DFT results

Ta5Ti3 (space group Im-3m) was studied in HSE06 hybrid DFT, where its K_0 equals 167 GPa.

RuNi₂Pt₂Pd (space group No. 107) was studied in HSE06 hybrid DFT (remark: doubtful: it includes the strain energy of another functional's geometry), where its ΔE relative to the I-4m2 configuration equals 31.69 meV atom⁻¹.

In the lab, C4H8N2O3 (P21) shows a = 5.062, b = 6.7, c = 8.054 Å (single crystal, 90 K, single-crystal X-ray diffraction, on the paper's own axes). C₄H₈N₂O₃ (space group No. 4) (under an applied pressure of 3 GPa) was studied in HSE06+D3, where its unit cell dimension a equals 4.920 Å, its b lattice parameter equals 6.300 Å, its lattice constant c equals 7.871 Å, its theoretical density equals 1.804 g/cc, its mean NN distance equals 1.111 Å and its minimum distance from O to its nearest neighbors equals 1.244 Å.

As measured, Zr3GeO8 (I-42m) has a volume of 10.91 Å³/atom (diffraction). Within r2SCAN meta-GGA, Zr₃GeO₈ (space group No. 121) is found to have an average volume per atom of 11.0 A^3/atom.

CaZrPb2O6 (space group F-43m) was studied in SCAN, where its average volume per atom equals 14.5 A^3/atom.

U₂Ni₂In (space group No. 127) ((001)-plane biaxial strain: +1.6%) was studied in PET-OMat-S (machine-learned potential), where its E(ε) − E(0) equals 1.999 meV atom⁻¹ and its avg. in-plane stress (+ = tension) equals 0.967 GPa.

In experiments on SnO (P4/nmm) at ambient pressure, the smallest direct gap is 2.27 eV. SnO (space group Cmce) (at 2 GPa) was studied in HSE06+D3, where its theoretical lowest direct bandgap equals 2.326 eV and its directionally averaged hole effective mass (harmonic mean) equals 0.721 m₀.

Within DFT (PBEsol), Pd₄PtTe (space group No. 12) is found to have a unit cell dimension a of 8.736 Å, a b lattice parameter of 4.049 Å, a lattice constant c of 5.625 Å, a theoretical density of 13.24 g/cc, a mean NN distance of 2.735 Å and a lattice parameter β (conventional cell) of 109.3 °.

α-B2O3 (space group P3121) was studied in GLLB-SC (remark: doubtful), where its directionally averaged hole effective mass (harmonic mean) equals 4.440 m₀.

LaZr2Si (space group Cmcm) was studied in MACE-MPA-0 (machine-learned potential), where its average volume per atom equals 24.1 A^3/atom.

Within DFT (PBEsol), stannite Cu2HgGeS4 (space group I-42m) (-3% biaxial strain in the (110) plane) is found to have an E(ε) − E(0) of 15.37 meV atom⁻¹ and an avg. in-plane stress (+ = tension) of -4.266 GPa.

TiMo4Ge3 (space group I4/mmm) was studied in RPA@r2SCAN, where its enthalpy of formation equals -0.02 eV per atom.

Within PBEsol+DMFT, NbCr2MnO8 (space group Cm) is found to have a theoretical band gap of 0.00 eV.

Within PET-OMAD-S (machine-learned potential), InGa₂BSb₄ (space group No. 160) (under an applied pressure of 2 GPa) is found to have an average volume per atom of 26.1 A^3/atom.

Within HSE06 hybrid DFT, Pt2NiPdO8 (space group P-1) is found to have a theoretical band gap of 1.80 eV.

Within SOGGA, Hg₂Zn₂S₃Te (space group No. 160) ((11-20)-plane biaxial strain: +0.5%) is found to have a theoretical band gap of 0.00 eV.

V₅Al₄ (space group No. 139) was studied in DFT-LDA (remark: doubtful: it includes the strain energy of another functional's geometry), where its enthalpy of formation equals -0.15 eV per atom.

PdNi₂Sn (space group No. 123) was studied in r2SCAN meta-GGA, where its Debye temperature from elastic constants equals 376.6 K.

Within DFT (PBEsol), orthorhombic antiperovskite Ca₃SiO (space group No. 62) (+1% (010) biaxial strain, out-of-plane dimension fixed) is found to have an E(ε) − E(0) of 1.711 meV atom⁻¹ and an avg. in-plane stress (+ = tension) of 1.511 GPa.

MnAgCu₂ (space group No. 166) (under an applied pressure of 5 GPa) was studied in DFT (PBEsol), where its net spin moment equals 0.00 μ_B/atom.

HHgOF (space group No. 31) was studied in DFT-LDA, where its theoretical lowest direct bandgap equals 0.472 eV.

YCu₂Sc₂Te₂O₄ (space group No. 139) was studied in rev-vdW-DF2, where its average volume per atom equals 16.4 A^3/atom.

Within SevenNet-l3i5 (machine-learned potential), Ti3Nb3Ge4 (space group Amm2) (+2% biaxial strain in the (001) plane) is found to have an E(ε) − E(0) of 9.204 meV atom⁻¹ and an avg. in-plane stress (+ = tension) of 4.333 GPa.

MgNa₂SiSe₄ (space group No. 121) (keeping the MgAg₂SiSe₄ lattice) was studied in HSE06 hybrid DFT, where its theoretical lowest direct bandgap equals 3.160 eV.